{"formula": "Pt4Ag", "sg": "R-3m", "xc": "optB86b-vdW", "volume [Å3/atom]": 16}
{"formula": "Ni14AlSn", "sg": "P4/mmm", "xc": "DFT (r2SCAN)", "volume [Å3/atom]": 11}
{"formula": "rhombohedral Bi2Se3", "sg": "R-3m", "xc": "rev-vdW-DF2", "volume [Å3/atom]": 29, "expt.": "volume = 28.38 Å³/atom (diffraction)"}
{"formula": "zinc-blende AlP", "sg": "F-43m", "xc": "r2SCAN+rVV10", "volume [Å3/atom]": 20}
{"formula": "Cd4TeSeS2", "sg": "I-4", "xc": "hybrid DFT (HSE06)", "volume [Å3/atom]": 29}
{"formula": "Hg2ZnS3", "sg": "Imm2", "xc": "DFT (r2SCAN)", "volume [Å3/atom]": 24}
{"formula": "YCoGa2", "sg": "Cmmm", "xc": "DFT (r2SCAN)", "volume [Å3/atom]": 18}
{"formula": "MnNiP", "sg": "Pnma", "xc": "DFT (r2SCAN)", "volume [Å3/atom]": 12}
{"formula": "niobium pentoxide (Nb2O5)", "sg": "Cmmm", "xc": "DFT (r2SCAN)", "volume [Å3/atom]": 14, "expt.": "Nb2O5 (C2/c): volume = 11.91 Å³/atom (diffraction)"}
{"formula": "LaCoGe", "sg": "P4/nmm", "case": "no spin", "xc": "DFT (r2SCAN)", "volume [Å3/atom]": 21, "expt.": "LaCoGe (P4/nmm): volume = 20.60 Å³/atom (diffraction)"}
{"formula": "CdGa4Sb4Se", "sg": "Imm2", "xc": "r2SCAN+rVV10", "volume [Å3/atom]": 28}
{"formula": "InGa7As8", "sg": "F-43m", "xc": "r2SCAN+rVV10", "volume [Å3/atom]": 23}
{"formula": "Y3Si5ON9", "sg": "Pbcm", "xc": "DFT (r2SCAN)", "volume [Å3/atom]": 12, "expt.": "volume = 11.82 Å³/atom (150 K, diffraction)"}
{"formula": "K3Sc(BO3)2", "sg": "P-3m1", "xc": "r2SCAN0", "volume [Å3/atom]": 14}
{"formula": "SiAs2Te4", "sg": "R-3m", "xc": "vdW-DF3-opt2", "volume [Å3/atom]": 27}
{"formula": "Mn7Fe", "sg": "Im-3m", "xc": "DFT (r2SCAN)", "volume [Å3/atom]": 14}
{"formula": "La4Ge2As", "sg": "I-42d", "xc": "DFT (r2SCAN)", "volume [Å3/atom]": 29}
{"formula": "Na2CuP2O7", "sg": "C2/c", "xc": "r2SCAN+U", "volume [Å3/atom]": 13, "expt.": "volume = 12.77 Å³/atom (diffraction)"}
{"formula": "K2BaO2", "sg": "P-3m1", "xc": "r2SCAN+rVV10", "volume [Å3/atom]": 21}
{"formula": "ScP5O14", "sg": "Pnma", "xc": "DFT (r2SCAN)", "volume [Å3/atom]": 12}
{"formula": "SbTe2", "sg": "P-3m1", "xc": "optB86b-vdW", "volume [Å3/atom]": 32}
{"formula": "SrIn2Bi2", "sg": "P63/mmc", "xc": "r2SCAN+rVV10", "volume [Å3/atom]": 36}
{"formula": "Mg8ZnN6", "sg": "P6_3/mcm", "xc": "DFT (r2SCAN)", "volume [Å3/atom]": 12}
{"formula": "SnVO4", "sg": "P-421m", "xc": "r2SCAN+U", "volume [Å3/atom]": 11}
{"formula": "LuYO2(O2)", "sg": "Cm", "xc": "DFT (r2SCAN)", "volume [Å3/atom]": 13}
{"formula": "Li3Cd2In3", "sg": "Immm", "xc": "DFT (r2SCAN)", "volume [Å3/atom]": 20}
{"formula": "Mg2Ge2As3P", "sg": "C2", "xc": "DFT (r2SCAN)", "volume [Å3/atom]": 24}
{"formula": "FeAl3Si2", "sg": "I4cm", "xc": "DFT (r2SCAN)", "volume [Å3/atom]": 14}
{"formula": "Mg3Se2S", "sg": "Cmc21", "xc": "hybrid DFT (HSE06)", "volume [Å3/atom]": 25}
{"formula": "Cs2SbBr5", "sg": "I4mm", "xc": "r2SCANh", "volume [Å3/atom]": 41}
{"formula": "Sr2SnBi2", "sg": "Immm", "xc": "r2SCAN+rVV10", "volume [Å3/atom]": 34}
{"formula": "thorium sesquiselenide (Th2Se3)", "sg": "Pnma", "xc": "r2SCAN+rVV10", "volume [Å3/atom]": 26}